DFT results

Calculations on FePt2Ni (P4/mmm) with DFT (PBEsol) yield a cell length a of 3.810 angstrom, a cell length c of 3.629 angstrom, a ρ of 15.90 g/cm^3 and a mean distance to the closest neighbouring atom of 2.631 angstrom. Experimentally, it has a = 3.871, c = 3.635 Å (ferronickelplatinum) and a density of 15.39 g/cm³ (ferronickelplatinum).
With r2SCAN meta-GGA, we obtain for nickeline (NiAs) (P63/mmc) a cell volume per atom of 14.1 Å3/atom. Measurements on NiAs (P63/mmc) find a volume of 14.07 Å³/atom (diffraction).
With HSE06@PBE, we obtain for ordered BeSe0.25S0.75 (P-43m) a calculated electronic band gap of 3.59 eV.
Calculations on Ca2SO (P4/mmm) with r2SCAN meta-GGA yield a calculated minimum direct band gap of 2.735 eV.